Q: What does HSE12s give for the (11-20) surface of IrRh2Pt (R-3m) (4.1 Å film)?
A: The DOS within ~0.2 eV of E_F is 1.208 states/eV per atom.

Task: estimate the TASK result for Ge substituting for As in BaZrAs2O8 (P-3) (1 in 6).
Answer: net spin magnetization integrated over the cell 0.998 Bohr magnetons and highest spin moment of any atom 0.528 Bohr magnetons

Q: What does r²SCAN+SOC give for a (100)-oriented surface of tetragonal LaRuPdSi2 (I-4m2) (8.2 Å film)?
A: The WF is 3.98 eV.

Task: estimate the HSE06+D3 result for a sheet of Ga4TeSeS2 (Pm) (3 layers).
Answer: cleavage energy E_cl 0.19 J m⁻²

Q: What does N12 give for a (010)-oriented surface of monoclinic GaAl2AsSb2 (Cm) (8.5 Å film)?
A: The electron affinity (EA) is 3.93 eV.

Task: estimate the PBEsol result for a neutral As-on-S antisite (site 1 of 2) in La4GeAsS2 (P2/m) (32-atom cell).
Answer: DOS within ~0.4 eV of E_F 0.307 states/eV per atom

Task: estimate the vdW-DF3-opt2 result for a (11-20)-oriented surface of trigonal ZrTa3Al2C2 (P3m1) (7.8 Å film).
Answer: DOS within ~0.2 eV of E_F 0.602 states/eV per atom

Q: What does r2SCAN give for neutral Co_Al (site 3 of 3) in tetragonal Co4PtAl5 (P4/mmm) (40-atom cell, from the pure elements)?
A: The formation energy E_f is 1.34 eV.

Q: What does HSE06 give for a (11-20)-oriented surface of trigonal Pb2CdSeTe2 (P3m1) (6.6 Å film)?
A: The mean NN distance is 2.807 Å, the z_max − z_min of the slab's atomic positions is 4.927 Å and the smallest interatomic separation is 2.540 Å.

Task: estimate the PET-OMat-S (machine-learned potential) result for tetragonal V3B2 (P4/mbm).
Answer: mean atomic volume 9.9 Å3/atom
In the lab, it shows a volume of 10.02 Å³/atom (diffraction).

Task: estimate the SevenNet-0 (machine-learned potential) result for rhombohedral CaMgSc2Zn4 (R-3m).
Answer: lowest zone-centre optic mode frequency (negative when imaginary) 67.91 cm-1

Q: What does PBEsol give for a neutral In vacancy in InGaAl2P4 (P-4m2) (32-atom cell) (remark: doubtful: the moment doesn't fit the electron count, so bands are partly filled on this k-mesh)?
A: The net spin magnetization integrated over the cell is 0.588 Bohr magnetons and the highest spin moment of any atom is 0.088 Bohr magnetons.

Task: estimate the PET-OMAD-S (machine-learned potential) result for a (010)-oriented surface of orthorhombic Nb2W2Mo (Fmm2) (9.0 Å film).
Answer: specific surface energy 2.84 J m⁻²

Task: estimate the r2SCAN result for P substituting for O (site 4 of 4) in Hf2SnGeO8 (Cmm2) (1 in 32).
Answer: a 6.758 Å, unit-cell parameter b 6.647 Å, c-axis lattice parameter 6.351 Å, ⟨d⟩ from the doped site to its 3 NNs 2.373 Å and ΔV/V (per-atom volumes) 2.366 %

Q: What does SevenNet-l3i5 (machine-learned potential) give for Mn2PtAg (F222)?
A: The incompressibility is 134 GPa.

Task: estimate the TM result for a (001)-oriented surface of tetragonal Zr4Al (I4/m) (4.2 Å film).
Answer: WF 3.40 eV

Task: estimate the HSE06 result for MgSnF6 (R-3).
Answer: a 5.443 Å, c-axis lattice parameter 13.68 Å, mass density 3.647 g/cm^3, mean NN distance 1.968 Å and smallest interatomic separation 1.965 Å
In experiments on MgSnF6 (R-3), a = 5.31, c = 13.58 Å (LiSbF6 type).

Task: estimate the r2SCAN result for a (110)-oriented surface of tetragonal Zr2PdAl (P4/mmm) (8.5 Å film).
Answer: DOS within ~0.2 eV of E_F 0.959 states/eV per atom

Q: What does optB88-vdW give for a (010)-oriented surface of anticotunnite lithium oxide (4.6 Å film)?
A: The VBM depth below vacuum is 3.94 eV.

Task: estimate the vdW-DF2 result for Zn_Mg in cubic Mg2Sc6CO (Fm-3m) (1 in 6).
Answer: DOS within ~0.4 eV of E_F 0.928 states/eV per atom

Task: estimate the AM05 result for Pt substituting for Pd (site 1 of 3) in Ca3La3Pd4 (C2) (1 in 12) (remark: doubtful: it includes the strain energy of another functional's geometry).
Answer: substitution energy E_sub -0.58 eV

Q: What does PBEsol give for a (10-11)-oriented surface of trigonal BaBi2O6 (P-31m) (14.8 Å film)?
A: The specific surface energy is 0.66 J m⁻².

Q: What does LDA give for a (001)-oriented surface of orthorhombic LaNiGe2 (Cmcm) (4.2 Å film)?
A: The WF is 3.87 eV.

Q: What does r2SCAN give for Zr substituting for Sc in LaSc2Zn (P4/mmm) (1 in 16)?
A: The substitution energy E_sub is 0.31 eV.

Q: What does r²SCAN+D3(BJ) give for P_S (site 5 of 7) in trigonal Ta2W2S7Te (P3m1) (1 in 21)?
A: The DOS within ~0.4 eV of E_F is 0.339 states/eV per atom.

Task: estimate the r²SCAN+SOC result for neutral V_N (site 1 of 2) in hexagonal Zr4InN3 (P63/mmc) (48-atom cell).
Answer: DOS within ~0.4 eV of E_F 0.320 states/eV per atom

Q: What does r2SCAN give for a (110)-oriented surface of orthorhombic Tl2Cu2GeTe4 (Fmm2) (8.3 Å film)?
A: The VBM depth below vacuum is 5.09 eV.

Q: What does PBEsol give for O_B in orthorhombic nickel monoboride (NiB) (Cmcm) (25% O)?
A: The DOS within ~0.4 eV of E_F is 0.496 states/eV per atom.

Q: What does TASK give for Sc_Pb in scrutinyite (lead dioxide) (1 in 8)?
A: The net spin magnetization integrated over the cell is 1 Bohr magnetons and the highest spin moment of any atom is 0.467 Bohr magnetons.

Task: estimate the PBEsol result for a (0001)-oriented surface of hexagonal potassium bismuthide (P63/mmc) (10.9 Å film).
Answer: electron affinity (EA) 2.11 eV

Q: What does PBEsol give for a (100)-oriented surface of monoclinic NiAl2 (C2/m) (19.3 Å film)?
A: The specific surface energy is 1.21 J m⁻².

Q: What does HSE06 give for the (001) surface of GaP (P42/mnm) (3.8 Å film)?
A: The specific surface energy is 0.64 J m⁻².
Measurements on GaP (zinc-blende, F-43m) find a surface energy of 1.9 J/m² ((110) face).